{"compound": "ordered Bi2S1.5Te1.5", "space_group": "R3m", "method": "LDA", "heat of formation [eV per atom]": -0.39}
{"compound": "rhombohedral Sb", "space_group": "R-3m", "system": "at 8 GPa", "method": "PBEsol", "average Fermi velocity [10⁵ m/s]": 6.901}
{"compound": "In4Te2SeS", "space_group": "P3m1", "system": "P3m1 ordering, 12% unlike pairs", "method": "PBE+D3(BJ)", "heat of formation [eV per atom]": -0.37}
{"compound": "manganese bismuthide", "space_group": "P63/mmc", "system": "P = 4.5 GPa", "experiment": "MnBi (low-temperature phase, NiAs type, P63/mmc) at ambient pressure: band gap = 0 eV (metallic, no gap)", "method": "PBEsol", "calculated energy gap [eV]": 0.00}
{"compound": "ordered Ge0.8Sn0.2", "space_group": "I-4m2", "method": "PET-OMat-S (machine-learned potential)", "compression modulus [GPa]": 51}
{"compound": "InGa6AlN8", "space_group": "Cm", "system": "-3% uniaxial strain along [100]", "method": "PBEsol", "largest Ga–ligand distance in the first coordination shell [Å]": 1.996, "average Poisson strain [%]": 0.750}
{"compound": "Nb2HfCN2", "space_group": "P3m1", "system": "-2% (11-20) biaxial strain", "method": "PBEsol", "electronic density of states near the Fermi level (within about 0.2 eV) [states/eV per atom]": 0.388, "strain energy [meV per atom]": 16.96, "average in-plane normal stress (+ tensile, − compressive) [GPa]": -12.70}
{"compound": "Bi2SeS2", "system": "2D sheet", "method": "PBE+D3", "calculated smallest direct gap [eV]": 1.384}
{"compound": "Ni5Fe3", "space_group": "Pmm2", "system": "-0.5% (001) biaxial strain", "method": "LDA", "net magnetization [μ_B/atom]": 1.35}
{"compound": "InBNAs", "space_group": "R3m", "method": "PET-OMat-S (machine-learned potential)", "Hill-averaged shear modulus G_H [GPa]": 50.06, "Young's modulus E in the Hill approximation [GPa]": 130.3, "elastic stiffness c11 [GPa]": 202.7, "elastic stiffness c12 [GPa]": 63.95, "elastic stiffness c13 [GPa]": 50.78, "elastic stiffness c33 [GPa]": 251.6}
{"compound": "ordered HgS0.5Te0.5", "space_group": "P3m1", "system": "-1% uniaxial strain parallel to [0001]", "method": "PBEsol", "lowest Γ-point phonon frequency excluding acoustic modes (imaginary reported as negative) [cm⁻¹]": 15.27}
{"compound": "K4P3Br3", "space_group": "Cm", "method": "PBE", "remark": "doubtful", "a-axis lattice constant [Å]": 11.63}
{"compound": "Sb2AlP3", "space_group": "P-6m2", "method": "PBE", "electronic density of states near the Fermi level (within about 0.2 eV) [states/eV per atom]": 0.322}
{"compound": "TaBaPO2", "space_group": "P4/mmm", "method": "r2SCAN", "calculated energy gap [eV]": 0.00}
{"compound": "rhombohedral perovskite barium metatitanate", "experiment": "highest zone-centre phonon = 522 cm⁻¹ (single crystal, Raman scattering)", "method": "LDA", "remark": "without LO-TO splitting", "highest phonon wavenumber at q = 0 (without LO–TO splitting) [cm⁻¹]": 511}
{"compound": "rock-salt SnSe", "space_group": "Fm-3m", "system": "+0.8% biaxial strain in the (001) plane", "experiment": "unstrained SnSe (Fm-3m): volume = 27.27 Å³/atom (diffraction)", "method": "PBEsol", "mean atomic volume [Å³/atom]": 26.6}